TiP2O7 in Fdd2 by r2SCAN+rVV10 -> calculated band gap 4.18 eV
Ba3Sr2Ge2N6 in C2/c, monoclinic by HSE -> calculated band gap 2.46 eV
Zn5Ga16O2N18 in Cm, monoclinic by HSE -> calculated band gap 2.14 eV
MgInSb in P4/nmm, tetragonal by r2SCAN+rVV10 -> calculated band gap 0.00 eV
ZnTe in F-43m by HSE -> calculated band gap 2.32 eV; vs experiment: band gap = 2.3 eV (zincblende)
Ag4AsSe4Cl in I-4 by HSE -> calculated band gap 1.03 eV
InNb3Te2I6 in P3m1, trigonal by r2SCAN+rVV10 -> calculated band gap 0.35 eV
SiOS in P212121 by HSE -> calculated band gap 5.62 eV
barium gallate in Pna2_1, orthorhombic by r2SCANh -> calculated band gap 4.62 eV
In16O17 in I-4m2, tetragonal by HSE -> calculated band gap 0.99 eV
Be3SiAs2Te2 in P-4m2, tetragonal by HSE -> calculated band gap 1.46 eV
Zn2Re2O9 in C2/m, monoclinic by HSE -> calculated band gap 2.87 eV
BaMn2OTe2 in Imm2, orthorhombic by HSE -> calculated band gap 2.61 eV
Pb2GeS4 in P2_1, monoclinic by r2SCAN+rVV10 -> calculated band gap 1.98 eV; vs experiment: Pb2GeS4 (α, monoclinic, P21/c): band gap = 2.29 eV
pseudobrookite Ga2TiO5 by HSE -> calculated band gap 4.68 eV
Cs2BaIr in Cmcm, orthorhombic by optB86b-vdW -> calculated band gap 0.00 eV
CsRbSn2O3 in R-3m, rhombohedral by HSE -> calculated band gap 1.69 eV
SrNb2CN2 in P6_3/mmc, hexagonal by r²SCAN -> calculated band gap 0.00 eV
Be2PH in I-42d, tetragonal by r²SCAN -> calculated band gap 0.00 eV
ScTi3C3 in Pm-3m, cubic by r²SCAN -> calculated band gap 0.00 eV
LiMgGeSi2N5 in P2_1, monoclinic by DD-r2SCANH with spin-orbit coupling -> calculated band gap 5.87 eV
Ca2HBr2F in P4_2/nmc, tetragonal by HSE -> calculated band gap 5.48 eV
BeAl2SiO6 in P-1, triclinic by HSE -> calculated band gap 7.28 eV
CsRbWO2F4 in Ama2, orthorhombic by HSE -> calculated band gap 5.79 eV
LiAlGe2Si5As2 in C2/m, monoclinic by HSE -> calculated band gap 1.11 eV
silver tantalate in R-3c, rhombohedral by HSEsol -> calculated band gap 3.31 eV
TlBi2As2 in R-3m, rhombohedral by rev-vdW-DF2 -> calculated band gap 0.00 eV
antifluorite lithium oxide by HSE -> calculated band gap 6.65 eV; vs experiment: band gap = 8.0 eV
vaterite calcium carbonate (Cc model) by DD-r2SCANH -> calculated band gap 9.40 eV
YSi3O in P-3m1, trigonal by r2SCAN+rVV10 -> calculated band gap 0.72 eV
Si4As2O11 in P1, triclinic by r²SCAN -> calculated band gap 5.44 eV
TaV3O10 in P4/n, tetragonal by HSE -> calculated band gap 2.52 eV